| Compound | Symmetry | System | Theory | Result | expt. |
|---|---|---|---|---|---|
| Mg$_{2}$Cd$_{2}$HgSeTe$_{4}$ | Cm, No. 8 | -1% biaxial strain in the (010) plane | hybrid DFT (HSE06) | lattice parameter a 23.44 Å; unit-cell parameter b 4.605 Å; unit-cell parameter c 6.343 Å; density ρ 5.356 g/cc; average nearest-neighbor distance ⟨d$_{NN}$⟩ 2.722 Å; minimum distance from Mg to its nearest neighbors 2.562 Å | - |
| ScB3N4 | Pm | - | DFT (r2SCAN) | lattice parameter a 4.456 Å; unit-cell parameter b 2.645 Å; unit-cell parameter c 5.535 Å; density ρ 3.396 g/cc; average nearest-neighbor distance ⟨d$_{NN}$⟩ 1.556 Å; conventional-cell β 90.83 ° | - |
| Cu$_{2}$GeSSe$_{2}$ | Cmc2$_{1}$, No. 36 | +1.2% biaxial strain in the (010) plane | DFT (r2SCAN) | lattice parameter a 11.72 Å; unit-cell parameter b 6.600 Å; unit-cell parameter c 6.425 Å; density ρ 5.209 g/cc; average nearest-neighbor distance ⟨d$_{NN}$⟩ 2.309 Å; minimum distance from Se to its nearest neighbors 2.360 Å | - |
| Cd$_{3}$SeTe$_{2}$ | P$\bar{4}$m2, No. 115 | - | DFT (r2SCAN) | lattice parameter a 4.548 Å; unit-cell parameter c 19.16 Å; density ρ 5.628 g/cc; average nearest-neighbor distance ⟨d$_{NN}$⟩ 2.758 Å | - |
| RuGa$_{2}$ | Fddd, No. 70 | - | DFT (r2SCAN) | lattice parameter a 4.726 Å; unit-cell parameter b 8.186 Å; unit-cell parameter c 8.682 Å; density ρ 9.512 g/cc; average nearest-neighbor distance ⟨d$_{NN}$⟩ 2.558 Å; minimum distance from Ru to its nearest neighbors 2.558 Å | a = 8.19, c = 8.712 Å (orthorhombic TiSi2 type, ceramic, powder XRD, on the paper's own axes) |
| Na$_{2}$CuAg$_{3}$Cl$_{6}$ | C2, No. 5 | -1.2% biaxial strain in the (100) plane | DFT-PBEsol | lattice parameter a 12.79 Å; unit-cell parameter b 5.951 Å; unit-cell parameter c 8.046 Å; density ρ 3.598 g/cc; average nearest-neighbor distance ⟨d$_{NN}$⟩ 2.449 Å; minimum distance from Na to its nearest neighbors 2.651 Å | - |
| YNbO$_{4}$ | P2/c, No. 13 | -1.2% uniaxial strain along [100] | hybrid DFT (HSE06) | lattice parameter a 5.035 Å; unit-cell parameter b 5.456 Å; unit-cell parameter c 5.310 Å; density ρ 5.625 g/cc; average nearest-neighbor distance ⟨d$_{NN}$⟩ 1.955 Å; minimum distance from O to its nearest neighbors 1.843 Å | unstrained YNbO4 (β-fergusonite, C2/c): density = 5.57 g/cm³ (calculated from cell) |
| Ca$_{2}$AuCu | Fm$\bar{3}$m, No. 225 | - | DFT (r2SCAN) | lattice parameter a 7.141 Å; density ρ 6.214 g/cc; average nearest-neighbor distance ⟨d$_{NN}$⟩ 3.092 Å | - |